Simulation summary

At the PBE level, Sb substituting for Si (site 1 of 2) in LaSi2TaO8 (I-4m2) (25% Sb) shows a calculated widest gap near the Fermi level of 1.161 eV and a calculated gap between filled and empty levels of 0.000 eV. At the PBE level, a film with its surfaces parallel to the (110) planes of Ni3Pd (about 8 Å thick ({111} on the underlying cubic axes)) shows a work function of 5.06 eV. At the PBE level, wolframite TaInO4(001) (5.2 Å film) shows an ionization energy of 6.93 eV. At the r²SCAN level, substitutional Au on the Li site (Au(Li)) in tetragonal AlLi (No. 141) (under -0.75% of biaxial strain in the (001) plane, 1 in 16) shows a density of states within about 0.4 eV of the Fermi level of 0.156 states/eV per atom. According to LDA, orthorhombic SnHfO4(100) (No. 65) (13.4 Å film) has a mean distance to the nearest neighbour of 2.009 Å, a distance between the film's outermost nuclei of 12.84 Å and a shortest distance between two atoms of 1.943 Å. According to PBEsol, monoclinic SnGe4Te5 (No. 8) has a calculated widest gap near the Fermi level of 0.265 eV and a calculated gap between filled and empty levels of 0.265 eV. At the LDA level, substitutional I on the Se site (I(Se)) in trigonal HgCdSSe (No. 156) (1 in 9) shows a substitution energy of 0.05 eV. At the LDA level, orthorhombic ZnCd3SeS3 (No. 25) shows an energy of mixing from Cd3ZnSe4 and Cd3ZnS4 in the Pmm2 structure of 2.897 meV/atom. At the optB88-vdW level, substitutional Li on the Cu site (Li(Cu)) in tetragonal SnCuO2 (No. 99) (1 in 8) (remark: doubtful) shows a density of states within about 0.4 eV of the Fermi level of 0.422 states/eV per atom. According to rev-vdW-DF2, a neutral native S interstitial (S(i)) in trigonal WSSe (No. 156) (36-atom cell) has a largest shift of a host atom of 1.477 Å. At the PBEsol level, rhombohedral GeS(11-20) (No. 160) (3.8 Å film) shows an electron affinity of 3.94 eV. When GeS (Pnma) is measured, the electron affinity is 4.11 eV (photoemission ionisation energy minus band gap). According to SevenNet-0 (machine-learned potential), the neutral Pd vacancy (V(Pd)) (next to 2 Pd, 2 Pt and 6 Si) in monoclinic Pd2PtIrSi4 (No. 6) (32-atom cell, from the pure elements) has a formation energy of 1.38 eV. According to r²SCAN+rVV10, the (11-20) surface of Zn2AsBr (R3m) (8.1 Å film) has a calculated smallest direct gap of 1.634 eV. At the PBE+D3 level, substitutional Pb on the Ga site (Pb(Ga)) (site 2 of 4) in trigonal Ga4TeSe2S (No. 156) (1 in 16) (remark: doubtful: it includes the strain energy of another functional's geometry) shows a substitution energy of 1.36 eV. At the PBE+D3(BJ) level, substitutional Fe on the Mo site (Fe(Mo)) (site 3 of 4) in trigonal Mo4S7Se (No. 156) (1 in 16) shows a net spin moment of the cell of 2 μB and a largest spin moment on one atom of 1.688 μB. At the r²SCAN level, a nanosheet of TiHf3S8 shows an ionization energy of 6.59 eV. According to PBE, tetragonal NiLaBN(001) (No. 129) (7.5 Å film) has a density of states within about 0.2 eV of the Fermi level of 0.616 states/eV per atom. At the LDA level, substitutional W on the Mo site (W(Mo)) (next to 2 S, 1 Se and 3 Te) in a sheet of Mo4SeS3Te4 (1 in 16) (remark: doubtful) shows an electron affinity of 4.74 eV. According to HSEsol, neutral Y on the In site (Y(In)) (site 1 of 2) in rhombohedral In2Sc2YN5 (No. 160) (30-atom cell) has a calculated widest gap near the Fermi level of 2.171 eV and a calculated gap between filled and empty levels of 2.171 eV. According to r²SCAN, monoclinic CrCsCl3 (No. 12) (remark: not the ground state) has a shortest distance between two atoms of 2.382 Å. According to PBEsol, hexagonal PbCdCa (No. 189) has a lattice constant a of 7.689 Å, a lattice constant c of 4.741 Å, a density of 7.382 g/cm³, a mean distance to the nearest neighbour of 3.073 Å and a shortest distance between two atoms of 2.948 Å. According to PBE, substitutional As on the C site (As(C)) (next to 4 Si) in trigonal WSiC2 (No. 156) (under -0.5% of biaxial strain in the (0001) plane (on the ordered crystal's own axes), 1 in 16) (remark: doubtful: it includes the strain energy of another functional's geometry) has a substitution energy of 2.62 eV. According to PBEsol, a sheet of Janus SnSSe (P3m1) (3 layers) has a calculated band gap of 0.60 eV. Measurements on SnSSe (alloy, P-3m1) find a band gap of 1.59 eV (nanostructure, diffuse reflectance). At the vdW-DF2 level, Bi substituting for Ti in Hf3TiS5Se3 (P3m1) (1 in 4) (remark: doubtful: it includes the strain energy of another functional's geometry) shows a substitution energy of 3.76 eV. At the PBE level, zinc-blende InSb(110) (No. 216) (14.1 Å film) shows a surface energy of 0.36 J/m². At the PBEsol level, orthorhombic BGaAlP3(010) (No. 44) (3.6 Å film) shows an electron affinity of 4.00 eV. According to r²SCAN, the neutral Na vacancy (V(Na)) (site 2 of 2) in rhombohedral NbTaNa2O6 (No. 146) (40-atom cell) (remark: doubtful) has a net spin moment of the cell of 0.000 μB and a largest spin moment on one atom of 0.000 μB. According to LDA, β-NiAs2(100) (11.8 Å film) has a work function of 4.80 eV. At the PBE level, rhombohedral NbTiCN(11-20) (No. 160) (9.2 Å film) shows a work function of 3.55 eV. According to PBEsol, brookite TiO2(010) (4.6 Å film) has a mean distance to the nearest neighbour of 1.823 Å, a distance between the film's outermost nuclei of 3.916 Å and a shortest distance between two atoms of 1.807 Å. At the r²SCAN+D3(BJ) level, substitutional N on the O site (N(O)) (site 1 of 3) in tetragonal Ta2SrBaO6 (No. 123) (1 in 24) (remark: doubtful) shows a substitution energy of 1.75 eV. At the optB88-vdW level, B2 RhFe(110) (No. 221) (8.5 Å film) (remark: doubtful: it includes the strain energy of another functional's geometry) shows a surface energy of 2.20 J/m².